DFT results

According to r2SCAN+rVV10, Hg2Cd3S4Cl2 [Cm] has a magnetic moment of 0.00 μB per atom.

At the r2SCAN meta-GGA level, K2W3O10 [I4/mmm] shows a mean atomic volume of 12.7 A^3/atom.

According to GGA-PBE, hafnium monosilicide (HfSi) [Fm-3m] has a magnetic moment of 0.00 μB per atom.

At the derived from diffusion Monte Carlo on cohesion (with LDA's fixed nodes, against r2SCAN+rVV10) level, RbClF2 [P4/mmm] shows a decrease in E_coh on going to DMC of 0.17 eV atom⁻¹.

According to r2SCAN meta-GGA, Mn7Pd9 [I4/mmm] has a mean atomic volume of 14.8 A^3/atom.

Experimentally, AuPS4 (P-1) has a volume of 26.50 Å³/atom (diffraction). At the r2SCAN meta-GGA level, AuPS4 [C2/m] shows a mean atomic volume of 31.3 A^3/atom.

At the r2SCAN meta-GGA level, NaMgZr2F11 [Cm] shows a D_calc of 3.48 g cm⁻³, an E_compound − E_competing phases of -1 meV per atom and a cohesive energy (E_coh) of 5.48 eV atom⁻¹.

Measurements on HgO (Pnma) find a band gap of 1.9 eV (powder). According to r2SCAN+rVV10, mercuric oxide (HgO) [I41/acd] has a computed E_g of 1.68 eV.

According to HSE06 hybrid DFT, RbTl2AlF6 [Fm-3m] has a computed E_g of 5.92 eV.

According to r2SCAN meta-GGA, GdB9 [P4/mmm] has a heat of formation of -0.31 eV atom⁻¹.

At the HSE06 hybrid DFT level, Cs2CuAs [Cmcm] shows a computed E_g of 1.72 eV.

In the lab, K2PtBr6 (J1_1 type, Fm-3m) shows a density of 4.57 g/cm³ (X-ray density). At the GGA-PBE level, K2PtBr6 [P4/mnc] shows a D_calc of 4.23 g cm⁻³, an E_compound − E_competing phases of -74 meV per atom and a cohesive energy (E_coh) of 2.73 eV atom⁻¹.